DFT results

tetragonal Na$_3$AuBr$_4$ [No. 139] by DFT (PBE) → density 4.558 g/cm³, mean distance to the nearest neighbour 2.922 Å, lattice constant a 6.002 Å, lattice constant c 11.85 Å, mean distance from the Na site to its 6 nearest neighbours 3.002 Å
tetragonal LaB$_4$ [No. 127] by DFT (r2SCAN) → density 5.394 g/cm³, mean distance to the nearest neighbour 1.977 Å, lattice constant a 7.319 Å, lattice constant c 4.187 Å, mean distance from the La site to its 18 nearest neighbours 2.919 Å [measured: density 5.4 g/cm³ (tetragonal), a = 7.324, c = 4.181 Å]
tetragonal CaCdO$_2$ [No. 123] by DFT (PBEsol) → density 5.767 g/cm³, mean distance to the nearest neighbour 2.364 Å, lattice constant a 3.352 Å, lattice constant c 4.728 Å, mean distance from the Cd site to its 5 nearest neighbours 2.368 Å
trigonal ordered In$_{0.125}$Ga$_{0.875}$As [No. 156] by DFT (LDA) → density 5.488 g/cm³, mean distance to the nearest neighbour 2.444 Å, lattice constant a 3.990 Å, lattice constant c 26.38 Å, mean distance from the As site to its 4 nearest neighbours 2.454 Å
NaGaF4 [I-4m2] by DFT (PBE) → density 3.306 g/cm³, mean distance to the nearest neighbour 1.938 Å, lattice constant a 7.157 Å, lattice constant c 3.308 Å, mean distance from the Na site to its 8 nearest neighbours 2.575 Å
TaN [P63/mmc] by DFT (PBEsol) → density 15.47 g/cm³, mean distance to the nearest neighbour 2.198 Å, lattice constant a 2.945 Å, lattice constant c 5.572 Å, mean distance from the Ta site to its 6 nearest neighbours 2.198 Å [measured: a = 3.048, c = 4.918 Å (diffraction); TaN (phase not stated): density 14.1 g/cm³ (X-ray density)]
tetragonal TaPtAl$_2$ [No. 139] by DFT (PBEsol) → density 11.53 g/cm³, mean distance to the nearest neighbour 2.789 Å, lattice constant a 3.983 Å, lattice constant c 7.810 Å, mean distance from the Pt site to its 12 nearest neighbours 2.798 Å
trigonal Nb$_2$Pb$_4$C$_3$Ge$_3$ [No. 156] by DFT (r2SCAN) → density 7.864 g/cm³, mean distance to the nearest neighbour 2.453 Å, lattice constant a 3.467 Å, lattice constant c 25.73 Å, mean distance from the Nb site to its first shell of neighbours 2.019 Å
spinel CuGa$_2$O$_4$ [No. 227] by DFT (PBEsol) (remark: not the ground state) → density 6.115 g/cm³, mean distance to the nearest neighbour 1.976 Å, lattice constant a 8.340 Å, mean distance from the Cu site to its 4 nearest neighbours 1.968 Å [measured: density 6.17 g/cm³ (spinel, X-ray density), a = 8.304 Å (spinel)]
tetragonal ThInTe [No. 129] by DFT (r2SCAN) → density 8.812 g/cm³, mean distance to the nearest neighbour 3.166 Å, lattice constant a 4.365 Å, lattice constant c 9.384 Å, mean distance from the In site to its 8 nearest neighbours 3.240 Å
PtInSn [F-43m], +2.4% uniaxial strain along [001] by DFT (PBEsol) → density 10.77 g/cm³, mean distance to the nearest neighbour 2.780 Å, shortest distance from In to its first shell of neighbours 2.780 Å, longest distance from In to its first shell of neighbours 2.780 Å, mean transverse strain -0.833 %
orthorhombic Hf$_2$VWSi$_4$ [No. 47] by DFT (PBE) → density 9.352 g/cm³, mean distance to the nearest neighbour 2.571 Å, lattice constant a 3.647 Å, lattice constant b 4.572 Å, lattice constant c 7.497 Å, mean distance from the W site to its 12 nearest neighbours 2.777 Å
Fe2AlB2 [Cmmm] by DFT (PBEsol) → density 5.927 g/cm³, mean distance to the nearest neighbour 2.001 Å, lattice constant a 2.901 Å, lattice constant b 11.01 Å, lattice constant c 2.813 Å, mean distance from the Fe site to its 6 nearest neighbours 2.134 Å [measured: a = 2.925, b = 11.033, c = 2.868 Å (neutron powder diffraction, on the paper's own axes)]
CoZn3 [P42/mnm] by DFT (PBE) → density 6.787 g/cm³, mean distance to the nearest neighbour 2.352 Å, lattice constant a 6.093 Å, lattice constant c 6.725 Å, mean distance from the Zn site to its first shell of neighbours 2.664 Å
Mn2PBr [P3m1] by DFT (PBEsol) (remark: not the ground state) → density 4.807 g/cm³, mean distance to the nearest neighbour 2.320 Å, lattice constant a 3.415 Å, lattice constant c 7.549 Å, mean distance from the Br site to its 4 nearest neighbours 2.576 Å
orthorhombic Rh$_2$ZnGe$_3$ [No. 42] by DFT (PBE) → density 8.429 g/cm³, mean distance to the nearest neighbour 2.602 Å, lattice constant a 5.509 Å, lattice constant b 8.582 Å, lattice constant c 8.152 Å, mean distance from the Zn site to its 15 nearest neighbours 3.025 Å